Calculated properties

- tetragonal potassium calcium arsenide KCaAs (No. 129): WC calculated Eg (direct) 1.576 eV
- Lu2NbVO8 (I-4): BEEF-vdW (remark: doubtful: the cell and its end members may not have kept one structure) mixing enthalpy with respect to I41/a LuVO4 and I41/a LuNbO4 3.590 meV/atom
- YScC (P2/m), +0.8% uniaxial strain along [010]: DFT-r2SCAN (remark: without LO-TO splitting) highest-frequency Γ mode without LO–TO splitting 543 cm^-1
- rhombohedral ScInSb2S6 (No. 160), biaxially strained by +3% in the (0001) plane: PBE0 calculated Eg (direct) 1.720 eV
- beta-TaNO, biaxially strained by +0.8% in the (010) plane: DFT-PBEsol total (electronic + ionic) dielectric constant 26
- tetragonal calcium lead tin telluride CaPb2SnTe4 (No. 123): MACE-MPA-0 (machine-learned potential) Voigt–Reuss–Hill shear modulus 21.18 GPa, aggregate Young's modulus Y (VRH) 53.65 GPa, elastic modulus C11 64.77 GPa, elastic modulus C12 36.41 GPa, elastic modulus C13 12.45 GPa, elastic modulus C33 92.31 GPa
- rhombohedral ScBiSbInO6 (No. 146): DFT-r2SCAN unit-cell edge length a 5.872 Å, lattice constant c 14.98 Å, D_calc 6.532 g/cc, average distance from each atom to its closest neighbor 2.042 Å, shortest center-to-vertex distance in the In coordination polyhedron 2.116 Å, longest center-to-vertex distance in the In coordination polyhedron 2.247 Å
- VWCN (P3m1), +0.8% uniaxial strain along [11-20]: DFT-r2SCAN average Poisson strain -0.164 %
- tetragonal SnTi2CGe2 (No. 119): DFT-HSE06 (remark: doubtful: it relaxed to a cell whose proportions differ from the given one's by over 8%) lowest optical-branch frequency at the BZ center (negative for an imaginary mode) 42.51 cm^-1
- rhombohedral molybdenum niobium sulfide MoNb2S6 (No. 148): r2SCAN+rVV10 calculated bandgap energy 0.0 eV
- tetragonal Sc4BiSb3Se4 (No. 107): SCAN (remark: doubtful: it includes the strain energy of another functional's geometry) heat of formation -1.2 eV/atom
- rhombohedral bismuth indium sulfide Bi3InS6 (No. 160), biaxially strained by +4.5% in the (0001) plane: r2SCAN+D3(BJ) E_strain 32.72 meV/atom, half-trace of the in-plane stress tensor (compression negative) 4.449 GPa
- tetragonal LiCa2SbO (No. 123): r2SCAN+D3(BJ) harmonic mean of the directional hole effective masses 0.137 mₑ
- trigonal GeSn3S7Se (No. 156): r2SCAN+rVV10 (remark: without LO-TO splitting) highest-frequency Γ mode without LO–TO splitting 369 cm^-1
- cubic strontium titanium aluminum oxide Sr2TiAlO6 (No. 225): DFT-r2SCAN (remark: without LO-TO splitting) highest-frequency Γ mode without LO–TO splitting 785 cm^-1
- tetragonal WRuNi2 intermetallic (No. 119): SG4 resistivity–mean free path product in the basal plane 11.47 10⁻¹⁶ Ω m², out-of-plane (c-axis) ρλ product 7.802 10⁻¹⁶ Ω m²
- tetragonal PtCu2Al intermetallic (No. 123): vdW-DF heat of formation -0.5 eV/atom
- tetragonal triiron silicide (No. 139): DFT-PBEsol D_calc 7.688 g/cc, average distance from each atom to its closest neighbor 2.394 Å, average nearest-neighbor distance around Si (CN = 8) 2.394 Å; vs experimental value: Fe3Si (Fm-3m): density = 7.191 g/cm³ (single crystal, 293 K)
- monoclinic Ba2Bi2O2Te2S (No. 12): DFT-r2SCAN calculated bandgap energy 1.5 eV
- rhombohedral BaMgPd2 intermetallic (No. 166): DFT (LDA) heat of formation -0.5 eV/atom
- hexagonal Sr3InPO3 (No. 194): r2SCAN+D4 (remark: doubtful) harmonic mean of the directional hole effective masses 1.018 mₑ
- tetragonal lanthanum manganese zinc nitride La6MnZnN2 (No. 139), biaxially strained by -1.2% in the (110) plane: PBEsol+DMFT largest screened d-shell local moment in the paramagnetic phase 3.655 Bohr magnetons, max. d-shell μ_inst 3.766 Bohr magnetons
- CaTlO6Br (P312): RS-DDH+SOC calculated bandgap energy 3.2 eV
- trigonal lithium hexafluorotitanate (No. 162): PET-MAD-S 1.6+D3(BJ) (machine-learned potential) mean atomic volume 10 Å3/atom; vs experimental value: Li2TiF6 (P42/mnm): volume = 10.64 Å³/atom (diffraction)